{"formula": "SnZnCdSe4", "sg": "I-4", "xc": "r²SCAN+D3(BJ)-ATM", "calculated widest gap near the Fermi level [eV]": 1.353, "calculated gap between filled and empty levels [eV]": 1.353}
{"formula": "GeSe", "sg": "Cm", "xc": "LC-ωPBE", "calculated widest gap near the Fermi level [eV]": 5.208, "calculated gap between filled and empty levels [eV]": 5.208, "experiment": "GeSe (orthorhombic, Pnma): band gap 1.16 eV"}
{"formula": "wadsleyite (magnesium orthosilicate)", "xc": "HSE06", "calculated widest gap near the Fermi level [eV]": 6.654, "calculated gap between filled and empty levels [eV]": 6.654, "experiment": "Mg2SiO4 (forsterite, Pnma): band gap 8.7 eV (300 K, normal-incidence specular reflectance)"}
{"formula": "TlLuS2", "sg": "R-3m", "case": "substitutional cadmium on the thallium site (Cd_Tl), on 1 of 7 sublattice sites", "xc": "DD-RSH-CAM", "remark": "doubtful: the moment doesn't fit the electron count, so bands are partly filled on this k-mesh", "calculated widest gap near the Fermi level [eV]": 0.586, "calculated gap between filled and empty levels [eV]": 0.000, "net spin moment of the cell [μB]": 0.750, "largest spin moment on one atom [μB]": 0.245}
{"formula": "GaCaLiF6", "sg": "P312", "case": "neutral fluorine vacancy (V_F), supercell size: 27 atoms", "xc": "PBEsol", "calculated widest gap near the Fermi level [eV]": 3.976, "calculated gap between filled and empty levels [eV]": 0.630}
{"formula": "Ga3In3S2Te4", "sg": "Cm", "case": "substitutional selenium on the sulfur site (Se_S) (site 1 of 2), on 1 of 6 sublattice sites", "xc": "LDA", "calculated widest gap near the Fermi level [eV]": 0.801, "calculated gap between filled and empty levels [eV]": 0.801}
{"formula": "wolframite-type MgMoO4", "sg": "P2/c", "case": "P substituting for Mg, 1 in 4", "xc": "HSE12", "remark": "doubtful", "calculated widest gap near the Fermi level [eV]": 2.167, "experiment": "undoped MgMoO4 (C2/m): band gap 4.97 eV (single crystal, optical absorption edge)"}
{"formula": "CrBa5N5", "sg": "C2/m", "xc": "HSE06", "calculated widest gap near the Fermi level [eV]": 0.683, "calculated gap between filled and empty levels [eV]": 0.454}
{"formula": "CaWO4", "sg": "I41/a", "xc": "r²SCANh", "calculated widest gap near the Fermi level [eV]": 5.532, "calculated gap between filled and empty levels [eV]": 5.532}
{"formula": "GaIn5P4As2", "sg": "P-4m2", "case": "substitutional antimony on the phosphorus site (Sb_P) (next to 4 In), on 1 of 8 sublattice sites", "xc": "HSE06", "calculated widest gap near the Fermi level [eV]": 0.863, "calculated gap between filled and empty levels [eV]": 0.863}
{"formula": "AlSeO4F", "sg": "P-1", "xc": "LDA", "calculated widest gap near the Fermi level [eV]": 3.676, "calculated gap between filled and empty levels [eV]": 3.676}
{"formula": "In3GaSe2S2", "sg": "Pm", "case": "neutral In-on-Ga antisite (next to 1 In and 3 S), 32-atom cell", "xc": "SOGGA", "calculated widest gap near the Fermi level [eV]": 0.624, "calculated gap between filled and empty levels [eV]": 0.624}
{"formula": "MgAuF5", "sg": "P-1", "case": "neutral Au vacancy, 28-atom cell", "xc": "HSE06", "remark": "doubtful", "calculated widest gap near the Fermi level [eV]": 2.445}
{"formula": "SnSe5", "sg": "C2/m", "case": "Al substituting for Sn, 1 in 6", "xc": "mBJ", "calculated widest gap near the Fermi level [eV]": 0.744, "calculated gap between filled and empty levels [eV]": 0.000}
{"formula": "Ag2Cr2SbS6", "sg": "C2/m", "case": "substitutional niobium on the chromium site (Nb_Cr), on 1 of 6 sublattice sites", "xc": "HISS", "calculated widest gap near the Fermi level [eV]": 0.748, "calculated gap between filled and empty levels [eV]": 0.748, "net spin moment of the cell [μB]": 14, "largest spin moment on one atom [μB]": 2.962}
{"formula": "ordered AlTa0.5Nb0.5O4", "sg": "Cm", "case": "substitutional phosphorus on the oxygen site (P_O) (site 6 of 8), x_P = 6.25%", "xc": "HSE06@PBE", "calculated widest gap near the Fermi level [eV]": 1.901, "calculated gap between filled and empty levels [eV]": 1.660, "net spin moment of the cell [μB]": 1, "largest spin moment on one atom [μB]": 0.254}
{"formula": "CdPb6Te7", "sg": "I4/mmm", "case": "neutral cadmium-on-lead antisite defect (Cd_Pb) (site 1 of 3), supercell size: 28 atoms", "xc": "AM05", "calculated widest gap near the Fermi level [eV]": 0.297, "calculated gap between filled and empty levels [eV]": 0.297}
{"formula": "ordered Na0.5Li0.5YF4", "sg": "Cmcm", "case": "neutral fluorine vacancy (V_F) (next to 1 Li, 1 Na and 2 Y), supercell size: 24 atoms", "xc": "PBEsol", "calculated widest gap near the Fermi level [eV]": 5.362, "calculated gap between filled and empty levels [eV]": 0.685}
{"formula": "β-potassium silanide", "sg": "Pnma", "case": "substitutional germanium on the silicon site (Ge_Si), on 1 of 8 sublattice sites", "xc": "MS0", "calculated widest gap near the Fermi level [eV]": 3.040, "calculated gap between filled and empty levels [eV]": 3.040}
{"formula": "ScLa3O6", "sg": "Amm2", "case": "substitutional fluorine on the oxygen site (F_O) (next to 2 Sc), on 1 of 18 sublattice sites", "xc": "HSE06", "calculated widest gap near the Fermi level [eV]": 4.441, "calculated gap between filled and empty levels [eV]": 0.381, "net spin moment of the cell [μB]": 1, "largest spin moment on one atom [μB]": 0.103}
{"formula": "Tl3NbO4", "sg": "Imm2", "case": "Hg substituting for Tl (3-fold site), 1 in 12", "xc": "HSE06", "calculated widest gap near the Fermi level [eV]": 1.580, "calculated gap between filled and empty levels [eV]": 1.329, "net spin moment of the cell [μB]": 1, "largest spin moment on one atom [μB]": 0.195}
{"formula": "Mg4Sn3Ge3O16", "sg": "P3m1", "xc": "B3LYP", "calculated widest gap near the Fermi level [eV]": 4.472, "calculated gap between filled and empty levels [eV]": 4.472}
{"formula": "scheelite-type lanthanum arsenate", "case": "substitutional antimony on the arsenic site (Sb_As), on 1 of 10 sublattice sites", "xc": "HISS+SOC", "remark": "doubtful: the cell isn't fully relaxed", "calculated widest gap near the Fermi level [eV]": 6.959, "calculated gap between filled and empty levels [eV]": 6.959}
{"formula": "YKSiS4", "sg": "P21", "case": "substitutional barium on the yttrium site (Ba_Y), on 1 of 4 sublattice sites", "xc": "HSE06", "calculated widest gap near the Fermi level [eV]": 3.544, "calculated gap between filled and empty levels [eV]": 0.000}